Simulation summary

rocksalt PbSe, geometry from r2SCAN plus rVV10 nonlocal correlation | B3LYP | calculated minimum direct band gap: 1.21 eV; vs experiment: smallest direct gap 0.29 eV (rocksalt, 300 K, direct)
dolomite (CaMg(CO3)2) | AM05 | calculated minimum direct band gap: 5.48 eV
ZnWO4 in P2/c, on the r2SCAN structure | G₀W₀@PBE | calculated minimum direct band gap: 4.40 eV
ICl in P21/c | r2SCAN+rVV10, corrected for spin-orbit coupling | calculated minimum direct band gap: 1.91 eV
RbBO2 in #167 | r2SCAN+rVV10 | calculated minimum direct band gap: 4.58 eV
CsGeB3O7 in #33, geometry optimized with r2SCAN | evGW0 | calculated minimum direct band gap: 8.72 eV; vs experiment: band gap 5.76 eV
orthorhombic TbMnO3 | r2SCAN+rVV10 (remark: 4f levels left out) | calculated minimum direct band gap: 1.12 eV; vs experiment: smallest direct gap 1.7 eV (single crystal, 295 K, ellipsometry)
Sn2P2Se6 in #14 | HSEsol | calculated minimum direct band gap: 1.82 eV; vs experiment: band gap 1.73 eV (single crystal)
Ba2BiInSe5 in #36 | B3LYP | calculated minimum direct band gap: 2.37 eV
Ba3Bi2TeO9 in #165, geometry optimized with r2SCAN | CAM-B3LYP | calculated minimum direct band gap: 6.05 eV
B3 BeS, geometry optimized with r2SCAN | QSGW with the vertex | calculated minimum direct band gap: 7.59 eV
orthorhombic LaGaO3 in Pnma | B3LYP | calculated minimum direct band gap: 5.41 eV; vs experiment: band gap 4.4 eV (orthorhombic perovskite)